First-principles data

1. Sr3Ca3As4Bi2 (P-62m): HSE06 calculated VBM–CBM gap 0.18 eV
2. orthorhombic Ca$_{3}$GeO (#74), under uniaxial strain of +0.75% in the [010] direction: r2SCAN50 calculated minimum direct band gap 2.394 eV [experiment: Ca3GeO (Imma): optical gap 0.8 eV (from a Tauc plot for a direct gap, at room temperature, by diffuse reflectance, on a pressed powder)]
3. orthorhombic In$_{7}$N$_{2}$PAs$_{4}$ (#44): r²SCAN volume per atom 23.8 Å3/atom
4. PbCrF6 (R-3): r²SCAN (remark: doubtful: it includes the strain energy of another functional's geometry) formation energy -2.66 eV/atom
5. W2MoSe6 (P-6m2), -1.5% biaxial strain in the (0001) plane: evGW0@r2SCAN calculated VBM–CBM gap 1.58 eV
6. monoclinic LiIn$_{2}$S$_{3}$I (#8), constrained to the LiIn$_{2}$Se$_{3}$I lattice: HSE06 electron effective mass m* 0.31 mₑ
7. monoclinic Li$_{2}$NiBr$_{5}$ (#8), (010) plane strained biaxially by -1.6%: PBEsol net spin moment 0.00 Bohr magnetons per atom
8. orthorhombic CdMg$_{2}$ZnTe$_{4}$ (#25): AM05 formation energy -0.60 eV/atom
9. rhombohedral CuSiF$_{6}$ (#148): WC density of electronic states g(E) within roughly 0.2 eV on either side of the Fermi level 0.674 states/eV per atom, spin polarization ratio near the Fermi energy -100 %, max. atomic spin moment m$_{s}$ 0.744 Bohr magnetons
10. Hf2Ir2Co2InGa (P-4m2), +1% biaxial strain in the (001) plane: r²SCAN strain component in the direction normal to (001) -0.711 %
11. Na2TlInI4 (Imma): r²SCAN formation energy -1.17 eV/atom
12. tetragonal Pb$_{2}$ZrO$_{2}$Se$_{2}$ (#139): SevenNet-0 (machine-learned potential) G$_{H}$ 35.57 GPa, VRH Young's modulus 92.18 GPa, C$_{11}$ 161.4 GPa, C$_{12}$ 82.84 GPa, C$_{13}$ 34.41 GPa, C$_{33}$ 95.03 GPa
13. monoclinic Sc$_{4}$InSeS$_{2}$ (#10): r2SCAN+rVV10 density of electronic states g(E) within roughly 0.2 eV on either side of the Fermi level 0.457 states/eV per atom
14. orthorhombic Fe$_{5}$Co$_{6}$Pb (#71): PBEsol calculated VBM–CBM gap 0.00 eV
15. monoclinic C$_{9}$H$_{6}$CrO$_{3}$ (#11): HSE06+D3 volume per atom 11.2 Å3/atom [experiment: volume 11.10 Å³/atom (100 K, diffraction)]
16. tetragonal Ba$_{2}$WCuO$_{6}$ (#139): r²SCAN volume per atom 13.5 Å3/atom [experiment: Ba2WCuO6 (I4/m): volume 13.37 Å³/atom (diffraction)]
17. La2MnAlSe6 (Fm-3m): PBEsol density of electronic states g(E) within roughly 0.2 eV on either side of the Fermi level 0.254 states/eV per atom, spin polarization ratio near the Fermi energy 30.72 %, max. atomic spin moment m$_{s}$ 3.288 Bohr magnetons
18. monoclinic NiCo$_{2}$Se$_{4}$: PBEsol density of electronic states g(E) within roughly 0.2 eV on either side of the Fermi level 0.645 states/eV per atom
19. cubic NbNi$_{4}$Al (#216): HSE06 isotropic Poisson ratio (VRH) 0.365, speed of sound (longitudinal, polycrystalline) 6.022 km s⁻¹, v$_{t}$ (polycrystal) 2.777 km s⁻¹, elastic Debye temperature θ$_{D}$ 405.3 K
20. orthorhombic Ti$_{3}$VSiC$_{2}$ (#63): r2SCAN+SOC volume per atom 12.2 Å3/atom
21. tetragonal Pb$_{3}$CdSe$_{4}$ (#139), ordered, space group I4mm: PBEsol calculated VBM–CBM gap 0.00 eV
22. tetragonal LaCoGe (#129), (001) plane strained biaxially by -0.75%: rVV10 net spin moment 0.14 Bohr magnetons per atom
23. cubic TiCoCuAl (#216): HSE06 lowest zone-center optical phonon frequency (negative if imaginary) 100.8 1/cm
24. orthorhombic ordered Mg$_{0.75}$Zn$_{0.25}$O (#47), ε$_{biax}$ = +2% in the (100) plane, all other strains zero: PBEsol mean nearest-neighbor separation 2.129 Å, shortest O–X distance (X in the first shell) 2.113 Å, longest O bond length in the first coordination shell 2.158 Å